Simulation summary

We ran r²SCAN+rVV10 on Cs2ClF (R-3m) and found that its electron effective mass is 0.43 m_0.
We ran r2SCAN on Hf3O3N2 (Cmc2_1, no. 36) and found that its cohesive energy with SOC is 7.42 eV/atom.
We ran HSE06 on Rb4Ga2S5 (P-1, no. 2) and found that its calculated electronic band gap is 3.78 eV.
We ran r²SCAN+rVV10 on CeAgTeS (R-3m) and found that its convex hull distance ΔE_hull is 12 meV/atom, its energy of cohesion is 4.67 eV/atom, its mass per unit volume is 6.24 g cm⁻³ and its ΔH_f (incl. SOC) is -1.388 eV/atom.
We ran r2SCAN on Ti6Nb5Au (Immm, no. 71) and found that its plasma frequency ω_p is 3.73 eV, its rms band velocity at the Fermi level is 2.55 ×10⁵ m/s, its figure of merit ρ_0λ is 9.75 ×10⁻¹⁶ Ω m², its minimum plasma frequency is 2.95 eV, its largest principal plasma frequency is 4.61 eV and its resistivity–mean free path product along the best axis is 6.69 ×10⁻¹⁶ Ω m².
We ran r²SCAN+U on Pu4PI5 (C2/m, no. 12) and found that its electron occupation of the 6d subshell per plutonium atom is 1.9, its electron occupation of the 5f subshell per plutonium atom is 5.7, its plutonium 5f band centre (filled states only, Fermi level at zero) is -1.12 eV, its electron occupation of the 3p subshell per phosphorus atom is 3.6, its phosphorus 3p band centre (filled states only, Fermi level at zero) is -3.00 eV and its electron occupation of the 5p subshell per iodine atom is 5.1.
When Au7Al (Fm-3m) is calculated with r2SCAN, the bare conduction-electron plasma energy E_p is 7.24 eV, the plasmonic figure of merit −ε′/ε″ at 633 nm is 1.4, the α_s (opaque sample) is 25 %, the T_vis of a 10 nm film is 44 % and the mean ε2 over 800–2500 nm (interband only, no Drude term) is 29.
We ran r²SCAN+rVV10 on C11H9NO4 (P21) and found that its B/G is 2.72, its longitudinal wave speed c_L is 3.68 km/s, its transverse acoustic velocity is 1.83 km/s, its average elastic wave velocity v_m is 2.05 km/s, its Debye temp. is 290 K and its minimum lattice thermal conductivity is 0.92 W/m-K.
When La2MnPt9 (P4/mmm, no. 123) is calculated with r2SCAN, the largest local spin moment inside an integration sphere is 4.21 μ_B.
When LiAuGa2Se4 (I-4) is calculated with r2SCAN, the minimum Ga–Se interatomic distance is 2.42 angstrom, the minimum Li–Se interatomic distance is 2.54 angstrom and the minimum Au–Se interatomic distance is 2.61 angstrom.
When Ba2GeTe2Se2 (P2_1/m, no. 11) is calculated with r²SCAN+rVV10, the C44 is 18.8 GPa, the C55 is 20.3 GPa, the C66 is 10.7 GPa, the C15 is -11.9 GPa, the C25 is 0.6 GPa and the C35 is 8.5 GPa.
We ran r2SCAN on TaNbCAs (P-3m1) and found that its total DOS at the Fermi energy calculated with SOC is 0.31 per eV per atom.
As measured, Na2ZnSe2 (Ibam) has a band gap of 2.9 eV (powder, diffuse reflectance). When Na2ZnSe2 (Ibam, no. 72) is calculated with r2SCAN, the calculated electronic band gap is 2.54 eV.
We ran r²SCAN+rVV10 on TlAg3MnSe4 (P-43m, no. 215) and found that its wavelength at the reflectance minimum is 540 nm and its reflectivity at the dip is 14 %.
We ran HSE06 on Na2TlUCl6 (R3, no. 146) and found that its calculated electronic band gap is 3.13 eV.
We ran r2SCAN on La8Y2In (C2/m, no. 12) and found that its magnetization M is 0.00 μ_B/atom.